Calculated properties

Fe2LuO4 (R-3m, #166) by r2SCAN0 => formation enthalpy -2.60 eV per atom
α-SnSe (Pnma) by SCAN => formation enthalpy -0.41 eV per atom; vs experimental value: formation enthalpy -83.27 kJ/mol (298 K, Knudsen effusion mass spectrometry)
In2Ag2GeSe6 (Cc, #9) by optB88-vdW => formation enthalpy -0.34 eV per atom
Ru2USi2 (I4/mmm, #139) by PBE0 => formation enthalpy -1.12 eV per atom
C15 Zn2Hf (Fd-3m, #227) by MS2 => formation enthalpy -0.25 eV per atom
Heusler Pd2ZrAl (Fm-3m) by r2SCAN+D4 => formation enthalpy -0.82 eV per atom
hematite (iron sesquioxide) by BLYP => formation enthalpy -1.39 eV per atom; vs experimental value: formation enthalpy -824.2 kJ/mol (haematite, 298.15 K)
klockmannite copper monoselenide by r2SCAN-L => formation enthalpy -0.16 eV per atom; vs experimental value: formation enthalpy -39.5 kJ/mol (α, 298.15 K, direct synthesis calorimetry)
CdYb2S4 (Fd-3m, #227) by optB88-vdW => formation enthalpy -1.48 eV per atom
niobium(V) bromide (P-1, #2) by PBE0 => formation enthalpy -1.00 eV per atom; vs experimental value: NbBr5 (phase not stated): formation enthalpy -565 kJ/mol
CsCl-type RuHf by LDA => formation enthalpy -0.77 eV per atom; vs experimental value: formation enthalpy -184 kJ/mol (by calorimetry)
mercury chromium selenide (Fd-3m, #227) by HSE06, corrected for spin-orbit coupling => formation enthalpy -0.75 eV per atom
Au3Y (Pmmn, #59) by r²SCAN => formation enthalpy -0.77 eV per atom
cubic CaTiO3 (Pm-3m) by revPBE+D3 => formation enthalpy -3.08 eV per atom; vs experimental value: CaTiO3 (β): formation enthalpy -1660.6 kJ/mol, or -3.4423 eV/atom (298 K)
B2 IrSc (Pm-3m, #221) by BEEF-vdW => formation enthalpy -1.05 eV per atom; vs experimental value: formation enthalpy -180 kJ/mol (give or take 0.031, by direct synthesis calorimetry)
pyrophanite (manganese(II) titanate) by LDA => formation enthalpy -2.61 eV per atom; vs experimental value: formation enthalpy -1354 kJ/mol, or -2.8077 eV/atom (298 K)